First-principles data

AgZrTeSe (#160), under an applied pressure of 4 GPa by DFT-PBEsol -> lattice constant a 3.700 Å, lattice constant c 21.97 Å, density 7.760 g/cm³, mean distance to the nearest neighbour 2.761 Å, shortest distance from Te to its first shell of neighbours 2.875 Å, longest distance from Te to its first shell of neighbours 2.915 Å
CoCuRuTa (#47), under an applied pressure of 7.5 GPa by WC -> net magnetic moment 0.1 μB/atom
CdCs₂Se₂O₆ (#166) by PBE0@PBE -> calculated band gap 6.0 eV
In₂Sb₂S₃Te₂Se, 2D form, at the lattice parameters of Bi₂Sb₂S₃Te₂Se by DFT-PBEsol -> hole mass (harmonic mean over directions) 0.284 m_e
GePb₂ (#119) by r²SCAN+rVV10 -> calculated band gap 0.0 eV
BaTeO₄ (#216) by DFT (LDA) -> mean electron effective mass 0.35 m_e
Fe3Ni3AlSb (Amm2) by DFT-r2SCAN -> net magnetic moment 1.0 μB/atom
NiCoFe₁₄ (#65) by SevenNet-0 (machine-learned potential) -> formation energy -0.1 eV/atom
AlGaIn₂N₄ (#6), under biaxial strain of +3% in the (010) plane by DFT-PBE -> calculated band gap 0.4 eV
BiSbSe₃ (#8) by PBE+D3(BJ) (remark: doubtful: the gap is so narrow that the bands may be inverted) -> hole mass (harmonic mean over directions) 0.379 m_e
PAsO4 (Pnma), -1% biaxial strain in the (100) plane by DFT (LDA) -> volume 11 Å³/atom; vs experiment: unstrained PAsO4 (Pnma): volume 12.71 Å³/atom (diffraction)
Al₂Ga₃InN₆ (#8), under biaxial strain of +2% in the (001) plane by mBJ (remark: doubtful) -> hole mass (harmonic mean over directions) 0.833 m_e
ordered Ta₀.₅Nb₀.₅P (#187) by DFT-r2SCAN (remark: without LO-TO splitting) -> highest zone-center phonon frequency 398 cm-1
HfAl₂CaO₆ (#155) by r²SCAN+rVV10 -> hole mass (harmonic mean over directions) 0.954 m_e
AlGaO₃ (#4) by PET-MAD-S 1.6 (machine-learned potential) -> volume 14 Å³/atom
Hf7Fe3B2C6 (P6/mmm) by DFT-PBE -> largest spin moment on one atom 1.770 μB
ordered W₀.₅Mo₀.₅N (#25) by MACE-MPA-0 (machine-learned potential) (remark: without LO-TO splitting) -> highest zone-center phonon frequency 631 cm-1
InCuO₂ (#160), under an applied pressure of 1.5 GPa by DFT-PBEsol -> volume 13 Å³/atom; vs experiment: InCuO2 (R-3m) at ambient pressure: volume 13.60 Å³/atom (diffraction)
AlGa₄In₃Se₈ (#156), uniaxial strain ∥ [11̄00]: +2%, transverse dimensions constant by PBE+D3(BJ) -> calculated smallest direct gap 0.451 eV
ZnCr₄SiC₂ (#187), under biaxial strain of -1.6% in the (0001) plane by DFT-PBEsol -> strain normal to the (0001) plane 1.304 %
CdYCsSe₃ (#63), shear strain of +1.2% between the [010] and [001] directions by DFT (LDA) (remark: doubtful) -> mean electron effective mass 0.53 m_e
Mg₃SbBi (#156), under biaxial strain of +0.8% in the (0001) plane by DFT-PBEsol -> energy relative to the unstrained cell 0.977 meV/atom, mean in-plane stress, positive in tension 0.717 GPa
TiSr₂N₂Br₂ (#139), under an applied pressure of 15 GPa by DFT-PBEsol -> change in volume -16.52 %
pyrite-type CdSe₂ (#205), under biaxial strain of +2% in the (001) plane by HSE06@PBE -> calculated band gap 1.4 eV
Ga₃InN₃As (#156) by MS2 -> calculated band gap 0.0 eV
Cr₃W₂Ta₃N₄ (#99), under an applied pressure of 6 GPa by DFT (LDA) -> calculated band gap 0.0 eV
Hf₃PbBa₂O₉ (#123) by DFT-PBE (remark: doubtful) -> hole mass (harmonic mean over directions) 1.711 m_e
SrTiO3 (P63/mmc) by DFT-PBE -> mean electron effective mass 0.67 m_e; vs experiment: SrTiO3 (Pm-3m): electron mass 1.5 mₑ (a cyclotron mass, at a low temperature, by quantum oscillations, on electron-doped single crystals)
Ni4GeSi3 (P21), -1.5% biaxial strain in the (001) plane by DFT-PBEsol -> lattice constant a 5.127 Å, lattice constant b 5.512 Å, lattice constant c 6.812 Å, density 6.757 g/cm³, mean distance to the nearest neighbour 2.273 Å, shortest distance from Si to its first shell of neighbours 2.251 Å
ZnInAl (P4mm) by DFT-PBE -> volume 21 Å³/atom
chalcopyrite SnCdAs₂ (#122) by DFT (LDA) -> bulk modulus 59 GPa
ordered Si₂.₅Ge₀.₅N₄ (#6), [100] axis strained uniaxially by +1.5% by DFT-PBEsol -> longest distance from N to its first shell of neighbours 1.841 Å, mean transverse strain -0.414 %